Computed values

## CaNi4SiP2 (P4/mmm)
HSE06 results
bulk elastic modulus: 150 GPa

## Ti2ZnGa (I4/mmm)
PBEsol results
elastic stiffness constant C13: 111.8 GPa
elastic stiffness constant C33: 168.8 GPa
elastic stiffness constant C44: 116.8 GPa
direction-averaged Drude plasma frequency: 4.010 eV
basal-plane Drude plasma energy ħω_p: 4.455 eV
ωp ∥ c: 2.925 eV

## Mo3Rh5 (Amm2)
rev-vdW-DF2 results
cell volume per atom: 14.4 A^3/atom

## rhombohedral ordered In0.6Ga0.4As0.2Sb0.8 (R3m, No. 160), uniaxial strain ε = -2.25% along [0001]
HISS+SOC results
computed direct band gap: 0.279 eV
E_strained − E_unstrained: 5.207 meV per atom
tension-positive uniaxial stress: -2.415 GPa

## Sr5ZnO6 (C2/m)
r²SCAN+D3(BJ)-ATM results
minimum optical phonon frequency ω_min at the Γ point (imaginary modes negative): -116.4 cm⁻¹
ε∞ (isotropic average): 3.764
orientationally averaged refractive index in the long-wavelength limit: 1.940

## cubic BiPbAu (F-43m, No. 216)
HSE06 results
remark: doubtful
density of states within about 0.4 eV of the Fermi energy: 0.304 states/eV per atom

## tetragonal CuLaGe2Si (I4mm, No. 107)
r²SCAN results
ρ: 6.570 g/cm^3
nearest-neighbor distance averaged over all atoms: 2.588 Å
lattice parameter along the a axis: 4.519 Å
c: 9.303 Å
mean distance between the copper site and the 5 closest atoms: 2.477 Å

## tetragonal BiIn2P (P-4m2, No. 115)
r²SCAN results
mean phonon thermal conductivity κph at a temperature of 300 K: 6.288 W/(m K)
κ_lat ⊥ c at 300 K: 6.779 W/(m K)
c-axis lattice thermal conductivity at 300 K: 5.306 W/(m K)
mean phonon thermal conductivity κph at 300 K, excluding phonon-isotope scattering: 6.294 W/(m K)

## trigonal Zn2BeCdS4 (P3m1, No. 156)
PBEsol results
Debye temperature from elastic wave velocities: 338.1 K

## monoclinic Ac4N2TeSeI2 (Cm, No. 8)
r²SCAN results
directional harmonic mean hole mass ⟨1/mh*⟩⁻¹: 1.760 m₀
highest Gamma-point phonon wavenumber of the calculated cell: 460.6 cm⁻¹
Ac2NSeI–Ac2NTeI mixing energy (C2/m endmembers as reference): 10.78 meV per atom

## w-BN (P6_3mc, No. 186), +1% biaxial strain parallel to (11-20)
PBEsol results
remark: without LO-TO splitting
top zone-centre optical mode: 1103 cm⁻¹
expt.: unstrained BN (hexagonal, AA' stacking, P63/mmc): highest zone-centre phonon 1367 cm⁻¹ (infrared spectroscopy)

## NaRhS2 (R-3m)
r²SCAN+D3(BJ)-ATM results
cell volume per atom: 17.4 A^3/atom

## trigonal ordered W0.75Mo0.25S0.5Se1.5 (P3m1, No. 156), +1.5% biaxial strain in (0001), no Poisson relaxation
rVV10 results
remark: without LO-TO splitting
top zone-centre optical mode: 390 cm⁻¹

## monoclinic Nb3TiB4 (Cm, No. 8)
r²SCAN results
minimum optical phonon frequency ω_min at the Γ point (imaginary modes negative): 230.9 cm⁻¹

## tetragonal InGe (P4/mmm, No. 123)
AM05 results
formation energy from the elements: 0.17 eV/atom

## tetragonal AuCo2Hf (P4/mmm, No. 123)
HSE06 results
computed Eg: 0.00 eV